{"formula": "S8SnTi2Zr", "sg": "P2/m, #10", "case": "under biaxial strain of -0.75% in the (001) plane", "xc": "HSE12s", "calculated band gap [eV]": 0.8}
{"formula": "orthorhombic zinc silicon nitride", "sg": "Pna21, #33", "case": "+1.8% shear, axes [001] and [100]", "xc": "vdW-DF-cx", "calculated band gap [eV]": 3.5}
{"formula": "K2Te5", "sg": "C2/m", "xc": "hybrid DFT (HSE06)", "calculated band gap [eV]": 0.7}
{"formula": "Al5C3N", "sg": "P63mc", "case": "+2% biaxial strain in the (0001) plane, other dimensions held", "xc": "AK13", "calculated band gap [eV]": 1.4, "experiment": "unstrained Al5C3N (alloy, P63/mmc): band gap = 2.2 eV"}